DFT results

According to GGA-PBE, monoclinic intermetallic TiMoAl₆(010) [C2/m] (5.7 Å thick film) has a WF of 4.4 eV.
At the GGA-PBE level, tetragonal intermetallic TaNiAl₂(100) [I4̄m2] (5.7 Å thick film) shows a WF of 4.3 eV.
At the PBE+D2 level, a 2D form of copper monoxide shows a WF of 4.7 eV.
According to rev-vdW-DF2, a 2D form of monoclinic Ge₂BiSb₃Te₈ [Pm] (2-layer) (remark: doubtful) has a WF of 4.4 eV.
According to GGA-PBE, tetragonal Ti₂CN(110) [P4/mmm] (4.2 Å thick film) has a WF of 3.2 eV.
Experimentally, NbSe2 (P63/mmc) has a work function of 5.9 eV. At the DFT-LDA level, a 2D form of hexagonal niobium(IV) selenide [P6₃/mmc] (1 ML) shows a WF of 5.8 eV.
According to r2SCAN meta-GGA, orthorhombic intermetallic CuIn₄(110) [Ccce] (5.4 Å thick film) has a WF of 4.2 eV.
According to GGA-PBEsol, tetragonal indium monobismuthide(001) [P4/nmm] (9.7 Å thick film) has a WF of 4.4 eV.
According to PBEsol+D3(BJ), Si substituting for Ga in a sheet of GaSe (1 in 18) (remark: doubtful) has a WF of 3.7 eV.
At the GGA-PBEsol level, tetragonal intermetallic Ti₂RuCu(110) [P4/mmm] (6.5 Å thick film) shows a WF of 4.4 eV.
At the GGA-PBE level, the (10-10) surface of Mg5In [P-62m] (9.6 Å film) shows a WF of 3.5 eV.
According to GGA-PBE, the (11-20) surface of Nb3VC2 [P3m1] (4.6 Å film) has a WF of 3.4 eV.